[r2SCAN+rVV10] SnS (P2₁3), temperature: 300: lattice thermal conductivity along c at 300 K by the Boltzmann equation in r2SCAN = 0.99 W/(m K); vs measured: SnS (Pnma): thermal conductivity 1.23 W/(m K) (polycrystal, 295 K, less the electrons' part, laser flash)
[isotropic Eliashberg theory in PBEsol, with spin-orbit coupling] Ac3ThBi4 (Pm-3m): superconducting temperature by isotropic Eliashberg theory, with spin-orbit coupling = 0.0 K
[r²SCAN] Sr₄TiMo₃O₁₂ (P4/mmm): net magnetic moment = 0.0 μB/atom
[r²SCAN] Nb₉Bi (P4/mmm), (001) slab: surface energy = 0.6 J/m2
[r²SCAN] Co₂Ni₃As₂ (Ibam): volume = 12 Å³/atom
[r²SCAN] CdTe₂ (Pa-3), (100) slab: surface energy = 0.2 J/m2
[Boltzmann equation in r2SCAN+rVV10] AgMg₂GaSe₄ (I-42m): share of the lattice thermal conductivity that is tunnelling between modes at 300 K by the Boltzmann equation in r2SCAN = 4.04 %, ratio of the best direction's lattice thermal conductivity to the worst's at 300 K by the Boltzmann equation in r2SCAN = 1.07, lattice thermal conductivity in its worst direction at 300 K by the Boltzmann equation in r2SCAN = 2.27 W/(m K), mean width of the phonons, as a share of their frequency, at 300 K by the Boltzmann equation in r2SCAN = 1.98 %, mean lattice thermal conductivity in r2SCAN with dispersion forces at 300 K = 2.4 W/(m K)
[HSE] AgScTe₂ (C2/m): formation energy = -1.0 eV/atom
[Meep, on r2SCAN+U with the gap of HSE06] brannerite-type CdV2O6 (C2/m), gap: HSE06, wavelength: 193, period: 100, width: 30, height: 200: wire-grid extinction ratio at 193 nm = 53.2 dB, wire-grid transmittance at 193 nm = 19 %
[r²SCAN] LiBO2 (I-42d), temperature: 300: lattice thermal conductivity along c at 300 K by the Boltzmann equation in r2SCAN = 37.74 W/(m K)
[r²SCAN] Cs₂MgSb (R3m): volume = 57 Å³/atom
[r²SCAN] Sb₁₂SiO₂₀ (I-4), (110) slab: surface energy = 0.2 J/m2